1. FePdB2 in Imma: PBEsol ρ 8.569 g/cc, average distance from each atom to its closest neighbor 1.991 angstrom, length of lattice vector a 2.990 angstrom, b-axis length 3.162 angstrom, cell length c 15.08 angstrom, mean distance d_avg of the 7 nearest atoms from the Pd site 2.271 angstrom
2. LaMnPtGe2 in I-4m2, (001)-plane biaxial strain: -3%, cell clamped out of plane: r2SCAN magnetic moment per atom 0.00 μB/atom
3. Rb2Ag2ZrSe4 in C222, external pressure of 4 GPa: LDA CBM effective mass 0.31 m_e
4. germanium(II) sulfide (GeS) in Imma, external pressure of 6 GPa: r²SCAN+D3(BJ) longest Ge bond length in the first coordination shell 2.385 angstrom, relative change in volume ΔV/V0 -14.59 %
5. Ga5PAs3Sb in Imm2: r²SCAN+rVV10 directional harmonic mean hole mass ⟨1/mh*⟩⁻¹ 0.130 m_e
6. SrSnS2 in Amm2: rVV10 (remark: doubtful: the gap is so narrow that the bands may be inverted) directional harmonic mean hole mass ⟨1/mh*⟩⁻¹ 0.193 m_e
7. BaCu2O3 in Cmmm: MACE-MPA-0 (machine-learned potential) θD^el 368.6 K
8. HfSnS2Te2 in Imma, (001) in-plane biaxial strain of +2.4%: rev-vdW-DF2 average DOS within approximately ±0.4 eV of the Fermi level 0.373 states/eV per atom, strain energy 4.707 meV per atom, average of the two in-plane principal stresses (tension taken as positive) 1.047 GPa
9. V4O9 in Pnma, uniaxial strain ε = +0.5% along [010]: r2SCAN calculated energy band gap 0.00 eV
10. Cd3SbBr3 in Pm-3m: PBEsol cell volume per atom 27.6 Å^3/atom
11. zeta-Fe2N-type CV2, uniaxial strain ε = -1% along [100]: r2SCAN average DOS within approximately ±0.4 eV of the Fermi level 0.574 states/eV per atom, strain energy 1.122 meV per atom, uniaxial tensile stress (negative in compression) -3.485 GPa
12. Ba5Sb2OS in P4/mmm: LDA (remark: doubtful: it includes the strain energy of another functional's geometry) formation energy -1.67 eV atom⁻¹
13. HfPd2In in P4/mmm, uniaxial strain ε = -0.75% along [100]: HSEsol calculated energy band gap 0.00 eV; vs observed: unstrained HfPd2In (Heusler, Fm-3m): band gap 0 eV (a metal, no gap)
14. Mn2B in Fddd, +3% biaxial strain in the (100) plane: PBEsol average DOS within approximately ±0.4 eV of the Fermi level 1.092 states/eV per atom, strain energy 31.07 meV per atom, average of the two in-plane principal stresses (tension taken as positive) 18.38 GPa
15. MnRhAs in P-62m, parallel spin alignment: PBEsol+SOC magnetic moment per atom 1.06 μB/atom
16. AgCuSn in I4/mmm: MS-PBEl formation energy 0.01 eV atom⁻¹
17. Sc4TaNbCo6 in I4/mmm: PBEsol+DMFT max. long-lived d moment (PM state) 0.480 Bohr magnetons, max. instantaneous d moment 1.752 Bohr magnetons, quasi-particle mass in units of the bare band mass 1.650
18. Ti2Co3Ag2 in R3m: PBEsol+DMFT max. long-lived d moment (PM state) 1.773 Bohr magnetons, max. instantaneous d moment 1.923 Bohr magnetons
19. monostrontium ruthenate (SrRuO3) in Pnma: vdW-DF-cx (remark: doubtful: it includes the strain energy of another functional's geometry) formation energy -1.98 eV atom⁻¹
20. WCr2PtC in P4/mmm, (001)-plane biaxial strain: +1%, cell clamped out of plane: PBEsol average DOS within approximately ±0.4 eV of the Fermi level 0.921 states/eV per atom, largest local magnetic moment (spin contribution) 0.838 Bohr magnetons, strain energy 4.881 meV per atom, average of the two in-plane principal stresses (tension taken as positive) 6.238 GPa
21. MoW3Rh8 in Cm, Imm2 ordered phase: r2SCAN cell volume per atom 14.2 Å^3/atom
22. CaMg3La2Pt4 in C222: PBEsol formation energy -0.80 eV atom⁻¹
23. Hg4SnTe4Se in Cm: r2SCAN cell volume per atom 35.2 Å^3/atom
24. GeH3BrClF in Pnma: r²SCAN+rVV10 CBM effective mass 2.52 m_e
25. HfZrW2C4 in P2/m: PET-OMAD-S (machine-learned potential) VRH shear modulus G 168.6 GPa, polycrystalline Young's modulus (Hill) 422.0 GPa, Poisson's ratio (Voigt–Reuss–Hill average) 0.251, speed of sound (longitudinal, polycrystalline) 6.316 km/s, isotropic aggregate VS 3.640 km/s, θD^el 538.1 K
26. Y5SeP4 in R-3m: r2SCAN ρ 4.645 g/cc, average distance from each atom to its closest neighbor 2.810 angstrom, length of lattice vector a 4.026 angstrom, cell length c 49.46 angstrom, mean distance d_avg of the 6 nearest atoms from the Y site 2.851 angstrom
27. GaAl6P4As3 in R3m: r2SCAN cell volume per atom 21.4 Å^3/atom
28. C5H4O3 in P21/c, external pressure of 2 GPa: MACE-MPA-0+D3(BJ) (machine-learned potential) cell volume per atom 9.4 Å^3/atom; vs observed: C5H4O3 (P21/c) at ambient pressure: volume 9.97 Å³/atom (120 K, diffraction)
29. Bi2S3 in P31c, +0.8% biaxial strain in the (0001) plane: PBEsol directional harmonic mean hole mass ⟨1/mh*⟩⁻¹ 0.495 m_e, strain energy 0.527 meV per atom, average of the two in-plane principal stresses (tension taken as positive) 0.500 GPa
30. AgCuCl6 in R-3, at 3 GPa: LDA calculated energy band gap 0.00 eV
31. TiCoGe in P63mc: PBEsol cell volume per atom 13.5 Å^3/atom
32. Ag8CuSn3 in P3m1, at 2 GPa: OFR2 (remark: doubtful) average DOS within approximately ±0.4 eV of the Fermi level 0.354 states/eV per atom